Calculated properties

1. ordered In0.4Ga0.6P (Imm2), -0.8% (100) biaxial strain: DFT (PBEsol) harmonic average of the effective mass of holes over crystal directions 0.202 m_0, elastic strain energy 1.440 meV atom⁻¹, mean in-plane stress σ∥ (positive = tensile) -1.313 GPa
2. ordered Sn1.5SiGe0.5N4 (Cm), external pressure of 5 GPa: DFT-LDA harmonic average of the effective mass of holes over crystal directions 0.709 m_0
3. AsI6InLi2 (R-3): MACE-MPA-0 (machine-learned potential) average volume per atom 38.4 Å³ per atom
4. Co3Zn2B2 (Cmmm): DFT (PBEsol) (remark: without LO-TO splitting) highest Γ-point phonon frequency 845 cm-1
5. CdHgMgS3 (C222): r2SCAN meta-GGA harmonic average of the effective mass of holes over crystal directions 0.465 m_0, energy relative to the ordered Imm2 structure 0.213 meV atom⁻¹
6. AsSeU (P4/nmm): mBEEF average DOS within approximately ±0.2 eV of the Fermi level 0.801 states/eV per atom, spin polarization ratio near the Fermi energy 84.04 %, largest atomic spin magnetic moment 2.540 Bohr magnetons [expt.: ordered moment 1.5 μB (ZrSiS type, for U)]
7. molybdenum diselenide (P-6m2), external pressure of 1 GPa: GFN1-xTB (tight binding) (remark: doubtful: it relaxed to a cell whose proportions differ from the given one's by over 8%) average volume per atom 20.3 Å³ per atom
8. ordered Hf0.25Zr0.75O2 (P1), +1.5% biaxial strain in (001), no Poisson relaxation: DFT (PBEsol) harmonic average of the effective mass of holes over crystal directions 1.819 m_0, elastic strain energy 7.457 meV atom⁻¹, mean in-plane stress σ∥ (positive = tensile) 7.497 GPa
9. Fe3Zn (Immm): DFT-LDA average DOS within approximately ±0.2 eV of the Fermi level 0.899 states/eV per atom, average electron speed at the Fermi level 2.320 10⁵ m/s, spin polarization ratio near the Fermi energy 5.14 %, largest atomic spin magnetic moment 2.095 Bohr magnetons
10. Bi6Se4S2Te3 (C2/m): PET-MAD-S 1.6+D3(BJ) (machine-learned potential) Hill-averaged shear modulus GH 17.96 GPa, Hill-averaged Young's modulus 45.80 GPa, energy relative to the ordered Cm structure 0.337 meV atom⁻¹, polycrystalline Poisson's ratio ν (Hill average) 0.275
11. ordered Cd0.75Hg0.25S (R3m): r2SCAN meta-GGA lattice parameter along the a axis 4.172 Å, length of lattice vector c 40.81 Å, crystallographic density Dx 5.395 g/cm^3, average nearest-neighbour interatomic distance 2.551 Å, shortest Hg nearest-neighbour distance 2.565 Å, maximum distance from Hg to its first-shell neighbors 2.567 Å
12. ordered Mo0.25W0.75S1.75Te0.25 (P3m1): r2SCAN meta-GGA average electron effective mass 0.43 m_0
13. sulfur trioxide (P-421c), external pressure of 3 GPa: r2SCAN+D3(BJ) average electron effective mass 0.73 m_0
14. GaRu2Sc3 (P4/mmm), +1% (001) biaxial strain: r2SCAN+D3(BJ)-ATM theoretical band gap 0.00 eV
15. C6FeGe2N6 (P-3), external pressure of 2 GPa: HSE06 hybrid DFT (remark: doubtful: the cells may differ in a second way, such as a distortion that only some of them made, so their differences needn't come from the stated change) theoretical band gap 4.81 eV
16. UB12 (Fm-3m): r2SCAN-L theoretical band gap 0.00 eV [expt.: band gap 0 eV (a metal, no gap)]
17. C6H6S6 (P21/c), external pressure of 4.5 GPa: r2SCAN meta-GGA theoretical band gap 2.47 eV
18. CaGa2Sb (P4/mmm): SevenNet-l3i5 (machine-learned potential) compression modulus 43 GPa
19. Na2CaSiSe4 (I-42m): DFT (PBEsol) average volume per atom 25.8 Å³ per atom
20. AgPt2Sc (P4/mmm): r2SCAN-L average volume per atom 16.6 Å³ per atom
21. Hg5MgS3Se3 (P3m1): N12 formation enthalpy -0.28 eV atom⁻¹
22. F5Na (I41/amd), external pressure of 5 GPa: DFT (PBEsol) theoretical direct gap Eg,dir 1.063 eV
23. C16H20S2 (P-1): rVV10 (remark: doubtful: the cell isn't fully relaxed) formation enthalpy -0.15 eV atom⁻¹
24. C6H7NO3 (P21/m): r2SCAN+D3(BJ) maximum distance from O to its first-shell neighbors 1.448 Å